Task: estimate the r2SCAN result for Ta3PdSi3 (space group C2/m).
Answer: formation energy -0.47 eV per atom

In experiments on YTe (Fm-3m), the volume is 28.57 Å³/atom (diffraction).
Task: estimate the PBEsol result for yttrium monotelluride (space group P6$_{3}$/mmc, no. 194).
Answer: volume 28.2 Å³ per atom

Q: What does r2SCAN+D3(BJ)-ATM give for perchlorobenzene (space group P2$_{1}$/c, no. 14) (+1% biaxial strain in the (100) plane, other dimensions held)?
A: The theoretical band gap is 3.60 eV.

Task: estimate the mBEEF result for KCuPS$_{4}$ (space group I$\bar{4}$, no. 82).
Answer: net magnetic moment 0.14 μB per atom

Q: What does SG4 give for CsY$_{2}$TlS$_{4}$ (space group P$\bar{6}$m2, no. 187)?
A: The elastic Debye temperature is 255.9 K.

Task: estimate the LAK result for Ti3FeO6 (space group Cmc21) (remark: doubtful: it includes the strain energy of another functional's geometry).
Answer: formation energy -2.82 eV per atom

Q: What does HSE06 give for AlTaNi2 (space group P4/mmm)?
A: The elastic constant C13 is 152.9 GPa, the elastic constant C33 is 298.3 GPa, the elastic constant C44 is 127.8 GPa, the Poisson's ratio (Hill average) is 0.329, the longitudinal speed of sound in a polycrystal is 5.330 km/s and the transverse speed of sound in a polycrystal is 2.689 km/s.

In the lab, SiC (phase not stated) shows a formation enthalpy of -65.3 kJ/mol, or -0.338 eV/atom (298 K, marked uncertain).
Q: What does r2SCAN give for 87R-carborundum?
A: The formation energy is -0.36 eV per atom.